First-principles data

## NbUB4 in P6/mmm
r2SCAN results
CIE 1976 lightness: 80
CIELAB a*: 0.00
yellowness (b*): 3
C* value in CIELAB color space: 3

## RhNa3F6 in P2_1/c
r2SCAN shifted to the HSE06 gap results
long-wavelength refractive index: 1.50
high-frequency dielectric constant: 2.24
optical constant n at 589 nm: 1.51
birefringence Δn at long wavelengths: 0.005
589 nm birefringence: 0.005
V-number: 56

## GaTi4As in P4/mcc
r2SCAN results
volume-normalized absorption cross section of a small nanosphere in water (400–700 nm): 17 μm²/μm³
volume-normalized absorption cross section of a small nanosphere in water (700–1350 nm): 4.9 μm²/μm³

## Hf4Zr4In3 in Immm
r2SCAN results
Re(ε) at 633 nm: -0.18
dielectric loss factor ε″ at 633 nm wavelength: 22

## Ba2TcO4 in I4/mmm
r2SCAN shifted to the HSE06 gap results
direct absorption onset at α = 1 μm⁻¹: 3.20 eV
calculated onset energy in excess of the band gap E_g: 0.29 eV
direct absorption onset at α = 10 μm⁻¹: 3.31 eV
optical absorption coefficient for vertical transitions at a wavelength of 589 nm: 0.00 per μm
ideal solar cell efficiency for a 0.5 μm thick absorber with direct absorption only: 2.6 %

## MoRbF6 in Immm
r2SCAN+U results
μ_Mo: 0.53 μB

## Au7Cu5La in Imm2
r2SCAN results
bare plasma frequency ω_pl: 4.54 eV
square root of the mean-square Fermi velocity: 6.84 ×10⁵ m/s
ρλ: 17.2 ×10⁻¹⁶ Ω m²
smallest principal plasma frequency: 3.84 eV
maximum plasma energy ħω_p: 4.96 eV
ρ × λ (best axis): 15.3 ×10⁻¹⁶ Ω m²

## ReFrBr6 in C2/c
r2SCAN+rVV10 results
Bader partial charge averaged over Fr sites: 0.86 e
Bader partial charge averaged over Re sites: 1.57 e
Bader partial charge averaged over Br sites: -0.41 e

## FeLa2 in Pnma
r2SCAN results
largest on-site spin moment (sphere-integrated): 2.61 μB
energy change from the most favourable altermagnetic order to the most favourable competing order: -11 meV per magnetic atom

## C10H22O2Sn in P-1
r2SCAN+rVV10 results
energy above the ground-state hull: 85 meV per atom
atomization energy per atom: 4.22 eV/atom
mass density: 1.65 g/cm³
formation energy with SOC: -0.284 eV/atom

## RbAuSe2O8 in P-1
r2SCAN results
average volume per atom: 16.2 Å³/atom
experiment: RbAuSe2O8 (C2/m): volume 15.55 Å³/atom (diffraction)

## Ga5PtIr4 in P4/mmm, iridium-193 Mössbauer spectra
r2SCAN results
mean IS (vs. metallic Ir): -0.97 mm/s